First-principles data

crystal & space group & case & functional & remark & result & measured \\
\hline
RbBeBr2Cl & Cmc21 & - & r2SCAN meta-GGA & doubtful & directional harmonic mean hole mass ⟨1/m$_h$*⟩⁻¹ 1.726 m0 & - \\
KLaO2 & P63/mmc & - & HSE06 hybrid DFT & - & calculated E$_g$ 5.27 eV & - \\
CaPd$_2$Sn & R$\bar{3}$m & uniaxial strain ∥ [1$\bar{1}$00]: +4.5% & HSE06 hybrid DFT & - & D(E) averaged from about 0.2 eV below to about 0.2 eV above E$_F$ 0.425 states/eV per atom; average band velocity magnitude at E$_F$ 8.248 10⁵ m/s; σ$_{uniaxial}$ (tensile > 0) 4.090 GPa & - \\
TiAu$_3$ & Pm$\bar{3}$m & - & HSE06 hybrid DFT & - & volume per atom 17.6 Å³ per atom & - \\
Ga$_3$P$_2$N & P3m1 & - & r2SCAN meta-GGA & - & volume per atom 17.2 Å³ per atom & - \\
rock-salt MgSe & Fm-3m & - & evGW@r2SCAN & - & calculated E$_g$ 3.45 eV & MgSe (zinc blende, F-43m): band gap 4.05 eV (300 K) \\
LiInTe2 & P3m1 & - & HSE03 & - & calculated E$_g$ 0.87 eV & LiInTe2 (tetragonal, I-42d): band gap 1.5 eV (direct) \\
Pb5S4Se & I4/mmm & - & DFT (PBEsol) & - & ΔE$_f$ -0.55 eV atom⁻¹ & - \\
In$_2$PbCl$_6$ & R3 & - & DFT (PBEsol) & doubtful: two programs disagree under PBEsol & m$_e$* 1.38 m0 & - \\
KLi$_2$F$_3$ & I4/mmm & - & r2SCAN+D3(BJ) & without LO-TO splitting & highest phonon wavenumber at q = 0 (without LO–TO splitting) 525 cm^-1 & - \\
MgZnHfO4 & Cm & - & r2SCAN+D3(BJ)-ATM & - & ΔE$_f$ -2.88 eV atom⁻¹ & - \\
TaSnSe$_2$ & P$\bar{6}$m2 & uniaxial strain ∥ [1$\bar{1}$00]: -1.5% & rev-vdW-DF2 & - & min. optical phonon freq. at Γ (imag. as negative) 27.13 cm^-1 & - \\
cubic CsCdCl$_3$ & - & +1.5% equibiaxial strain in (001) & PBEsol+D3 & - & volume per atom 28.3 Å³ per atom & unstrained CsCdCl3 (Pm-3m): volume 28.12 Å³/atom (diffraction) \\
WIrTiAl & F$\bar{4}$3m & - & HISS & - & c$_{44}$ 133.0 GPa; maximum local spin moment 1.534 Bohr magnetons; Poisson's ratio ν$_H$ in the Hill approximation 0.287; longitudinal wave velocity of the polycrystalline aggregate 5.555 km s⁻¹; polycrystalline shear wave velocity 3.036 km s⁻¹; θ$_D$ from elastic constants 410.5 K & - \\
PdC$_2$ & Pa$\bar{3}$ & in the unit cell of PdN$_2$ & r2SCAN meta-GGA & - & mean NN distance 1.619 Å; mean distance between the C site and its first-shell neighbors 1.328 Å & - \\
Heusler MnCo2Ti & Fm-3m & on the lattice of MnCo2Sn & PBEsol+DMFT & - & largest local d moment surviving at long times in the paramagnet 3.607 Bohr magnetons; maximum instantaneous local moment of a d shell 3.752 Bohr magnetons & - \\